Calculated properties

Cr$_{4}$MnO$_{10}$ (C2/m, no. 12); r²SCAN; magnetic moment 0.73 μ_B/atom
ZnCdSi$_{2}$O$_{6}$ (Cm, no. 8); GGA-PBEsol; mean atomic volume 9.6 A^3/atom
W$_{3}$Mo (P2/m, no. 10); GGA-PBE; mean atomic volume 16.0 A^3/atom
Rb$_{2}$N$_{2}$O$_{3}$Se$_{2}$S (Pm, no. 6), (001)-plane biaxial strain: +1.6%; HSE06@PBE; calculated band gap 2.02 eV
ScAu$_{2}$ (I4/mmm, no. 139); GGA-PBEsol; DOS near E$_{F}$ (about ±0.2 eV) 0.354 states/eV per atom; average v$_{F}$ 5.748 10⁵ m/s; melting temperature T$_{m}$ 1698 K [experimental value: melting point = 1865 K (polycrystal, high-temperature DTA)]
lithium lanthanum double tungstate (I-4, no. 82); GGA-PBEsol; ΔE$_{f}$ -2.56 eV/atom
Ga2AlN3 (P63mc); HSE; calculated band gap 3.59 eV [experimental value: Ga2AlN3 (alloy, P63mc): band gap = 4.09 eV (film, photoluminescence peak)]
HInO$_{2}$ (Pmn2$_{1}$, no. 31); r²SCAN; unit-cell parameter a 3.299 Å; cell parameter along the b axis 4.597 Å; c 5.300 Å; ρ$_{calc}$ 6.109 g cm⁻³; mean distance to the closest neighbouring atom 1.432 Å [experimental value: a = 3.27, b = 4.56, c = 5.26 Å (diffraction, on the paper's own axes), density = 6.25 g/cm³ (X-ray density)]
CuMgO2 (Amm2); r²SCAN; magnetic moment 0.00 μ_B/atom
LaYCo$_{4}$Cd$_{4}$As$_{4}$ (Pm, no. 6); GGA-PBEsol; calculated band gap 0.00 eV
Hf$_{4}$TiB$_{5}$ (Immm, no. 71); DFT-LDA; DOS near E$_{F}$ (about ±0.2 eV) 0.570 states/eV per atom
PbZrO$_{2}$Se (P4mm, no. 99), (100)-plane biaxial strain: -1%; GLLB-SC; calculated lowest direct bandgap 3.871 eV
PtNi2TeO6 (R3), -1.6% uniaxial strain along [11-20]; GGA-PBE; largest on-site spin moment 1.545 Bohr magnetons; strain energy per atom 1.136 meV per atom; σ$_{uniaxial}$ (tensile > 0) -1.856 GPa
ThFe$_{2}$ (Fd-3m, no. 227); r²SCAN; magnetic moment 1.26 μ_B/atom
Ga$_{4}$TeSe$_{3}$ (P3m1, no. 156), at 1 GPa; PBE+D3(BJ); average electron effective mass 0.08 m0
GeSn$_{3}$ (C2/m, no. 12), at 2 GPa; r²SCAN; mean atomic volume 30.8 A^3/atom